First-principles data

According to HSE06, cubic ZnNaRb2F6 (Fm-3m) has a volume of 15.5 Å^3/atom.
At the GGA-PBEsol level, tetragonal CuMo2Ti3 (P4/mmm) shows a compression modulus of 164 GPa.
At the HSE06 level, γ-trilithium phosphate (+2% biaxial strain in the (010) plane) shows a calculated lowest direct bandgap of 7.692 eV. Experimentally, unstrained Li3PO4 (Pnma) has an optical gap of 8.16 eV (single crystal, 293 K, optical absorption edge at K = 100 cm-1).
At the GGA-PBEsol level, trigonal Zn2Ni2NbTi (P-3m1) (+1.5% biaxial strain in the (0001) plane) shows a calculated band-gap energy of 0.00 eV.
At the HSE06 level, cubic Ir3Fe (Pm-3m) (on the lattice of UIr3) shows a near-Fermi-level density of states (DOS, window half-width ≈ 0.2 eV) of 0.676 states/eV per atom, a spin polarisation near the Fermi level of -32.59 %, a VRH shear modulus G of 83.82 GPa, a Hill-averaged Young's modulus of 210.5 GPa, a single-crystal elastic constant C11 of 212.3 GPa and a single-crystal elastic constant C12 of 109.4 GPa.
According to GGA-PBEsol, monoclinic GaNaAs (C2/m) has a cell length a of 9.727 Å, a lattice constant b of 3.988 Å, a unit cell dimension c of 7.221 Å, a theoretical density of 4.032 g/cm^3, an average distance from each atom to its closest neighbor of 2.644 Å and a lattice parameter β (conventional cell) of 99.71 °.
At the EAM (force field) level, rhombohedral Al2Co3Ti2 (R3m) (remark: doubtful: it relaxed to a cell whose proportions differ from the given one's by over 8%) shows a compression modulus of 114 GPa.
At the r2SCAN+D3(BJ) level, cubic carbon disulphide (Pa-3) (at 2 GPa) shows a volume of 22.4 Å^3/atom.
According to GGA-PBEsol, tetragonal TiSn2O4 (P42/mbc) (+4.5% biaxial strain in the (001) plane) has a volume of 16.3 Å^3/atom.
At the PBEsol+DMFT level, triclinic Mo2CuZnO8 (P-1) (at 4 GPa) shows a highest long-lived on-site d-electron moment in the paramagnetic (PM) phase of 0.823 Bohr magnetons and a maximum short-time (τ = 0) d-shell moment of 0.936 Bohr magnetons.
According to SCAN, RuBi2 (Pnnm) has a near-Fermi-level density of states (DOS, window half-width ≈ 0.2 eV) of 0.142 states/eV per atom and a ΔE relative to C2/m of -60.20 meV/atom.
At the PBEsol+D3(BJ)-ATM level, tetragonal InPu (P4/mmm) shows a volume of 22.2 Å^3/atom.
According to GGA-PBEsol, tetragonal CrCs4Se4 (I-42m) (remark: doubtful) has a directionally averaged hole effective mass (harmonic mean) of 3.628 m₀.
At the PET-OMat-S (machine-learned potential) level, cubic ScSrBa2O6 (Fm-3m) shows a minimum optical phonon frequency ω_min at the Γ point (imaginary modes negative) of -139.0 cm⁻¹.
At the SevenNet-0 (machine-learned potential) level, rhombohedral MnTlF6 (R-3) shows a volume of 16.5 Å^3/atom.
At the PET-OMAD-S (machine-learned potential) level, Cd4MgS4Te (Imm2) shows a VRH shear modulus G of 16.47 GPa, a Hill-averaged Young's modulus of 44.92 GPa, a VRH Poisson's ratio of 0.363, a speed of sound (longitudinal, polycrystalline) of 4.057 km s⁻¹, a transverse elastic wave velocity in the polycrystal of 1.879 km s⁻¹ and an elastic Debye temperature θD of 212.7 K.
According to HSE06, tetragonal GaInK2Te4 (I-4) (I-4 order with 100% unlike pairs) has a cell length a of 7.954 Å, a unit cell dimension c of 9.922 Å, a theoretical density of 4.091 g/cm^3 and an average distance from each atom to its closest neighbor of 2.869 Å.
At the HSE06 level, Zn4S2SeTe (Pm) (-2.4% biaxial strain in the (001) plane, other dimensions held) shows a calculated band-gap energy of 1.69 eV.
According to PET-OMAD-S (machine-learned potential), rhombohedral Ag3Na2RbP2 (R-3m) has a compression modulus of 33 GPa.
According to LDA, tetragonal Mo2Ni2Si3Ge (P4mm) has a near-Fermi-level density of states (DOS, window half-width ≈ 0.2 eV) of 0.712 states/eV per atom.
According to GW (G0W0@HSE06), monoclinic LiAs3O8 (C2/m) (+3% biaxial strain in the (001) plane) has a calculated lowest direct bandgap of 4.117 eV.
At the GGA-PBEsol level, hexagonal RuZr6Si2 (P-62m) shows a formation enthalpy of -0.61 eV atom⁻¹.
At the HSE06+D3 level, monoclinic Ge8H19AlCl2N2 (P21) shows a volume of 16.1 Å^3/atom.
According to PET-OMat-S (machine-learned potential), orthorhombic TiPSe (Immm) has a volume of 16.8 Å^3/atom.